Simulation summary

* monoclinic HfZr<sub>2</sub>SiO<sub>8</sub> (space group C2/m, monoclinic), -1% [100] uniaxial strain: DFT (PBEsol) min. optical phonon freq. at Γ (imag. as negative) 28.43 cm-1, average high-frequency dielectric constant 4.842, direction-averaged n(0) 2.200
* monoclinic TiSn<sub>3</sub>S<sub>4</sub>Se<sub>4</sub> (space group C2/m, monoclinic), (010) plane strained biaxially by +3%: r2SCAN meta-GGA N(E) within ~0.4 eV of E<sub>F</sub> 0.181 states/eV per atom, E(ε) − E(0) 11.23 meV atom⁻¹, mean in-plane normal stress in the tension-positive convention 2.398 GPa
* monoclinic WMoGeSi<sub>3</sub> (space group Cm, monoclinic), (001) plane strained biaxially by +3%: DFT (PBE) average volume per atom 14.9 Å3/atom
* tetragonal InTaO<sub>4</sub> (space group P-4m2, tetragonal): DFT (PBE) average volume per atom 11.6 Å3/atom; vs measured: InTaO4 (P2/c): volume 11.98 Å³/atom (diffraction)
* AgAl (space group Pmmn), +2.4% biaxial strain in the (010) plane, other dimensions held: EAM (force field) (remark: doubtful: it relaxed to a cell whose proportions differ from the given one's by over 8%) E(ε) − E(0) 11.81 meV atom⁻¹, mean in-plane normal stress in the tension-positive convention 4.179 GPa
* tetragonal TaSbV<sub>2</sub>O<sub>10</sub> (space group P4, tetragonal), (001) plane strained biaxially by +0.8%: PET-OMat-S+D3(BJ) (machine-learned potential) average volume per atom 13.2 Å3/atom
* Sr2HfTiO6 (space group P4/mmm): DFT (PBEsol) average volume per atom 12.8 Å3/atom
* monoclinic Cd<sub>3</sub>MgSn<sub>2</sub>O<sub>8</sub> (space group Pm, monoclinic), (100) plane strained biaxially by +1%: DFT (PBEsol) E(ε) − E(0) 1.568 meV atom⁻¹, mean in-plane normal stress in the tension-positive convention 2.280 GPa
* tetragonal Pb<sub>2</sub>SeTe (space group P4/mmm, tetragonal): DFT-LDA average volume per atom 30.3 Å3/atom
* monoclinic Mg<sub>2</sub>Cd<sub>2</sub>P<sub>2</sub>BrCl (space group C2, monoclinic), +0.5% [010] uniaxial strain: DFT (PBE) calculated direct gap E<sub>g</sub>,dir 1.984 eV
* rhombohedral Tl<sub>3</sub>SbO<sub>3</sub> (space group R3m, rhombohedral): GW (G0W0@PBE) calculated direct gap E<sub>g</sub>,dir 2.161 eV
* orthorhombic GdScO<sub>3</sub>, +1.6% [010] uniaxial strain: DFT (PBEsol) magnetic moment per atom 1.40 μB/atom
* 3R-TaS<sub>2</sub> (space group R3m, rhombohedral): DFT-LDA D(E<sub>F</sub>) 0.785 states/eV per atom, Fermi-surface average of v<sub>F</sub> 2.790 10⁵ m/s
* monoclinic TiCu (space group C2/m, monoclinic): DFT (PBE) unit-cell edge length a 12.77 Å, length of lattice vector b 4.148 Å, unit-cell edge length c 6.597 Å, density ρ 6.143 g/cm^3, ⟨d<sub>NN</sub>⟩ 2.527 Å, β (conventional cell) 120.5 °; vs measured: TiCu (amorphous): density 6.25 g/cm³
* ZrGeO4 (space group C2/m): DFT (PBEsol) θ<sub>D</sub> from elastic constants 350.1 K
* K2TaNbO6 (space group P4mm), -2% biaxial strain in the (001) plane: DFT (PBE) (remark: doubtful) electron effective mass m* 0.43 m0
* IrRh2 (space group P-3m1), -2.4% biaxial strain in the (0001) plane: r2SCAN meta-GGA N(E) within ~0.2 eV of E<sub>F</sub> 1.114 states/eV per atom
* L12 Ni3Pt (space group Pm-3m): DFT (PBEsol) magnetic moment per atom 0.62 μB/atom; vs measured: saturation moment per atom 0.38 μB (Cu3Au type (L1_2), ordered, annealed, ordered; extrapolated to 0 K)
* tetrataenite (FeNi), at 1.5 GPa: DFT-LDA calculated band-gap energy 0.00 eV
* monoclinic GeWS<sub>2</sub>Se<sub>2</sub> (space group Cm, monoclinic): rVV10 N(E) within ~0.2 eV of E<sub>F</sub> 0.231 states/eV per atom
* monoclinic KCuH<sub>2</sub>O<sub>2</sub> (space group C2, monoclinic), at 5 GPa: HSE06 hybrid DFT calculated direct gap E<sub>g</sub>,dir 4.736 eV
* MnP-type WP (space group Pnma), -1% uniaxial strain along [100]: DFT-LDA N(E) within ~0.2 eV of E<sub>F</sub> 0.414 states/eV per atom
* trigonal MgZn<sub>2</sub>O<sub>3</sub> (space group P3m1, trigonal): HSE06@PBE calculated direct gap E<sub>g</sub>,dir 3.154 eV; vs measured: MgZn2O3 (alloy, P63mc): band gap 3.99 eV (film, optical transmission)
* orthorhombic FeSe<sub>2</sub>: DFT (PBE) enthalpy of formation -0.36 eV/atom; vs measured: formation enthalpy -108.7 kJ/mol (298 K)
* Zn2SeTe (space group R3m): PBE+D4 average volume per atom 25.4 Å3/atom
* 3R-NbS<sub>2</sub> (space group R3m, rhombohedral): DFT-LDA N(E) within ~0.2 eV of E<sub>F</sub> 0.858 states/eV per atom, Fermi-surface average of v<sub>F</sub> 2.547 10⁵ m/s, polycrystalline shear modulus in the Voigt-Reuss-Hill approximation 32.42 GPa, isotropic Young's modulus in the Voigt–Reuss–Hill (VRH) scheme 82.84 GPa, elastic stiffness constant C<sub>11</sub> 193.9 GPa, elastic stiffness constant C<sub>12</sub> 67.12 GPa
* tetragonal RhCuAl<sub>4</sub> (space group I422, tetragonal), +1.2% [001] uniaxial strain: PET-OMAD-S (machine-learned potential) average volume per atom 14.9 Å3/atom
* tetragonal Sb<sub>2</sub>OSe<sub>2</sub> (space group P4/nmm, tetragonal), -3% uniaxial deformation along [100], cell otherwise fixed: PBE+D4 E(ε) − E(0) 8.820 meV atom⁻¹, uniaxial stress (tension positive) -4.374 GPa
* ScGaAl2N4 (space group P-42m), +1.6% biaxial strain in the (001) plane: DFT (PBEsol) unit-cell edge length a 4.583 Å, unit-cell edge length c 4.468 Å, density ρ 3.974 g/cm^3, ⟨d<sub>NN</sub>⟩ 1.946 Å, shortest bond length from N to its first coordination sphere 1.922 Å, maximum first-shell bond length around nitrogen 2.058 Å
* GeSi3O8 (space group Cmmm): DFT (PBE) enthalpy of formation -2.35 eV/atom
* NiV2 (space group Fm-3m): DFT (PBE) N(E) within ~0.2 eV of E<sub>F</sub> 1.928 states/eV per atom, Fermi-surface average of v<sub>F</sub> 2.307 10⁵ m/s, elastic stiffness constant C<sub>11</sub> 186.5 GPa, elastic stiffness constant C<sub>12</sub> 147.9 GPa, elastic stiffness constant C<sub>44</sub> -5.87 GPa
* hexagonal MoP (space group P6<sub>3</sub>/mmc, hexagonal): DFT (PBEsol) enthalpy of formation -0.30 eV/atom